Q: What does DFT-PBEsol give for Al$_{2}$Ga$_{2}$TiO$_{8}$ in C2/m, no. 12?
A: The shear modulus (Hill average) is 81.89 GPa, the Young's modulus (Hill average) is 211.9 GPa, the highest zone-centre vibration of the computed cell is 848.4 cm⁻¹, the energy of mixing from Ga4TiO8 and Al4TiO8 in the C2/m structure is 12.24 meV/atom, the Poisson's ratio (Hill average) is 0.294 and the longitudinal speed of sound in a polycrystal is 8.012 km/s.

Task: estimate the r²SCAN+rVV10 result for CaTi$_{2}$S$_{5}$ in C2, no. 5 (remark: doubtful: the gap is so narrow that the bands may be inverted).
Answer: hole mass (harmonic mean over directions) 1.824 m_e

Task: estimate the DFT-r2SCAN result for MgNb$_{2}$Ni$_{3}$ in P4/mmm, no. 123 ((001) in-plane biaxial strain of -1.6%).
Answer: volume 14 Å³ per atom

Task: estimate the TPSSh result for Cd$_{2}$Mg$_{2}$SeTe$_{3}$ in Pmm2, no. 25.
Answer: calculated band gap 2.0 eV

Q: What does r²SCAN+rVV10 give for InMnP in P4/nmm, no. 129 (fixed MgMnP cell)?
A: The net magnetic moment is 0.5 μB per atom.

Q: What does DFT-r2SCAN give for Ti$_{4}$AlC$_{2}$Se in P$\bar{6}$m2, no. 187?
A: The density is 4.874 g/cm³, the mean distance to the nearest neighbour is 2.290 Å, the lattice constant a is 3.161 Å, the lattice constant c is 12.66 Å and the mean distance from the Al site to its 12 nearest neighbours is 3.029 Å.

Task: estimate the DFT-r2SCAN result for BaPt3Ni2 in P6/mmm.
Answer: density 13.33 g/cm³, mean distance to the nearest neighbour 2.658 Å, lattice constant a 5.488 Å, lattice constant c 4.012 Å and mean distance from the Ni site to its 6 nearest neighbours 2.556 Å

Q: What does HSE06+D3(BJ) give for BiSb$_{3}$Te$_{6}$ in Pm, no. 6?
A: The mean electron effective mass is 0.10 electron masses.

Q: What does HSE12s+SOC give for Mo3Ru in P4/mmm?
A: The volume is 15 Å³ per atom.

Task: estimate the vdW-DF-cx result for V$_{3}$Pd$_{4}$ in P6/mmm, no. 191.
Answer: density of states within about 0.2 eV of the Fermi level 0.857 states/eV per atom

Q: What does DD-r²SCANH give for CdI2-type SnSe$_{2}$ (+4.5% [11$\bar{2}$0]/[1$\bar{1}$00] shear strain)?
A: The calculated smallest direct gap is 2.102 eV.
When unstrained SnSe2 (P-3m1) is measured, the smallest direct gap is 1.62 eV (optical measurement).

Q: What does DFT-HSE06 give for Ti in P6/mmm (-2.4% uniaxial strain along [1-100]) (remark: without LO-TO splitting)?
A: The highest zone-center phonon frequency is 253 cm⁻¹.